Computed values

hybrid DFT (HSE06) run on BaSr2Sb2O8 [No. 166] finished: calculated band gap = 4.45 eV
DFT (r2SCAN) run on NaScZrO4 [Pmc21] finished: shear modulus = 70 GPa, Young's modulus = 176 GPa
hybrid DFT (HSE06) run on orthorhombic KSCN finished: calculated band gap = 5.25 eV
DFT (PBEsol) run on Ti2V2C3 [R-3m] finished: volume = 10.2 Å³/atom
the RPA on the spins' coupling (on r²SCAN+U's orbitals) run on SrCo2F6 [No. 162] (remark: too small to rank the orders) finished: lead of parallel spins by the RPA = 0.0 meV per magnetic atom
PBEsol+DMFT at 600 K with U = 5 eV, paramagnetic run on HfVI6 [No. 162], u: 5.0, double counting: following, bands: pbesol, kelvin: 600 finished: paramagnet's gap by DMFT = 1.52 eV, paramagnet's largest lasting local moment along one axis by DMFT = 3.01 μB, largest instantaneous local moment along one axis by DMFT = 3.14 μB
r²SCAN+U run on Pb2MnReO6 [No. 107] finished: density = 8.96 g/cm³, energy above competing phases = 6 meV/atom
r²SCAN+rVV10 run on HoBr3 [No. 12] finished: density = 4.97 g/cm³; vs experiment: HoBr3 (FeCl3 type, R-3): density 4.86 g/cm³
DFT (r2SCAN) run on L12 TiRh3 finished: energy of formation = -0.67 eV/atom
DFT (LDA) run on PdAu3 [I4/mmm], compare: elements finished: volume in LDA = 15.89 Å³ per atom, formation energy in LDA = -0.084 eV per atom; vs experiment: PdAu3 (alloy, Fm-3m): formation enthalpy -32 kJ/mol (298 K, direct reaction calorimetry)
DFT (r2SCAN) run on Na2Mo2O7(1 1 1) surface [No. 64] finished: surface energy = 0.53 J/m2
r²SCAN+rVV10 run on rocksalt BaS finished: energy of formation = -2.45 eV/atom; vs experiment: formation enthalpy -460 kJ/mol (298 K)
r²SCAN+DMFT at 600 K with a fixed double counting, paramagnetic run on ZrCoSn [No. 189], double counting: fixed, kelvin: 600 finished: paramagnet's gap by DMFT = 0.0 eV
DFT (r2SCAN) run on Ba3Rh7B2 [No. 166] finished: density = 9.14 g/cm³, energy above competing phases = -10 meV/atom, cohesive energy = 5.07 eV/atom, states at Fermi level = 0.52 per eV per atom
DFT (r2SCAN) run on Y3AlN2 [No. 194] finished: shear modulus = 74 GPa, Young's modulus = 181 GPa
DFT (r2SCAN) run on SrCa2O3 [P-3m1] finished: volume = 14.9 Å³/atom
DFT (r2SCAN) run on Sr2YNbO6 [No. 14] finished: calculated least direct gap = 3.87 eV; vs experiment: band gap 3.9 eV (powder, diffuse reflectance)
DFT (r2SCAN) run on Fe3Co4Ge2(10-10) surface [No. 164] finished: surface energy = 2.15 J/m2
hybrid DFT (HSE06) run on SiN2 [No. 205] finished: calculated least direct gap = 7.32 eV
AMSET (on r²SCAN's bands) run on Er3GaS6 [No. 36], light: 450, lifetime: 1, gap: G0W0, bands: semilocal finished: mobility of electrons in the cell = 18.6 cm²/(V s), mobility of holes in the cell = 30.9 cm²/(V s)
DFT (r2SCAN) run on V8MoCr2 [C2/m] (remark: the magnetic order is undecided) finished: net moment = 0.06 μB/atom
r²SCAN+rVV10 run on ordered MgSe0.8S0.2 [No. 166] finished: bulk modulus = 70 GPa
DFT (r2SCAN) run on GdZnGa [No. 194] finished: bulk modulus = 77 GPa
DFT (r2SCAN) run on LuSnSbO6 [No. 149] finished: density = 7.73 g/cm³, energy above competing phases = 190 meV/atom, cohesive energy = 5.19 eV/atom